Calculated properties

| Compound | Symmetry | experimental value | Method | Computed spin-orbit-corrected direct band-gap energy [eV] |
|---|---|---|---|---|
| OsO4 | I-42m, tetragonal | - | r2SCAN+rVV10 | 3.65 |
| PtSe2Br6 | P-1, triclinic | - | r2SCAN+rVV10 | 1.48 |
| Cs2HgS2 | Pbam, orthorhombic | - | r2SCAN+rVV10 | 2.66 |
| MgSn3Br8 | C222, orthorhombic | - | r2SCAN+rVV10 | 1.31 |
| CsRb3Na2I6 | C2/m, monoclinic | - | r2SCAN+rVV10 | 3.87 |
| Ta2Ru2SbAs | Pm, monoclinic | - | r2SCAN meta-GGA | 1.20 |
| SrTaO2N | Pmc21, orthorhombic | SrTaO2N (alloy, I4/mcm): band gap = 2.11 eV | r2SCAN meta-GGA | 1.58 |
| BaBiO(BO3) | C2/m, monoclinic | - | r2SCAN meta-GGA | 3.66 |
| PaIrS4 | Cccm, orthorhombic | - | r2SCAN meta-GGA | 0.96 |
| Tl4TiS4 | P21/c, monoclinic | - | r2SCAN+rVV10 | 2.37 |
| C3H3O2N4I | P-1, triclinic | - | r2SCAN+rVV10 | 2.16 |
| K2SnGeBr6 | R3, rhombohedral | - | r2SCAN+rVV10 | 1.61 |
| Ag3SbI2F6 | C2/m, monoclinic | - | r2SCAN meta-GGA | 2.10 |
| NaCuSnO3 | Pnma, orthorhombic | - | r2SCAN meta-GGA | 1.26 |
| ZrSn2Br8 | C2/m, monoclinic | - | r2SCAN+rVV10 | 2.39 |
| CsSrSbCl6 | P312 | - | r2SCAN+rVV10 | 3.54 |
| Li2TlBi3S6 | C2/m, monoclinic | - | r2SCAN meta-GGA | 0.19 |
| Cs6WP4 | P63mc, hexagonal | - | r2SCAN+rVV10 | 0.74 |
| Na3Sc2IrO6 | C2/m, monoclinic | - | r2SCAN meta-GGA | 2.67 |
| Tl2Sr3Cl8 | C2/m | - | r2SCAN+rVV10 | 4.61 |
| K2Y4Sn2S11 | P4/ncc, tetragonal | - | r2SCAN+rVV10 | 1.80 |
| RbNaPb2As2 | P3m1, trigonal | - | r2SCAN+rVV10 | 0.36 |
| Si2PoSe3 | Cm, monoclinic | - | r2SCAN+rVV10 | 1.38 |
| Rb2NaPaS4 | P2/m, monoclinic | - | r2SCAN+rVV10 | 1.70 |
| LuBiCd2O6 | R-3, rhombohedral | - | r2SCAN meta-GGA | 1.56 |
| HgAl2GeI8 | C2/m, monoclinic | - | r2SCAN+rVV10 | 1.97 |
| Ta3TeBr4Cl3 | P3m1 | - | r2SCAN+rVV10 | 0.96 |
| Rb2TeF8 | Imm2, orthorhombic | - | r2SCAN meta-GGA | 3.74 |
| NaLiPb2Cl6 | R3, rhombohedral | - | r2SCAN+rVV10 | 3.61 |
| TlIBr5 | P-1, triclinic | - | r2SCAN+rVV10 | 1.41 |
| ZrTiIr2Bi2 | Pm, monoclinic | - | r2SCAN meta-GGA | 0.64 |
| Ce(TeO3)2 | P21/c, monoclinic | - | r2SCAN meta-GGA | 1.46 |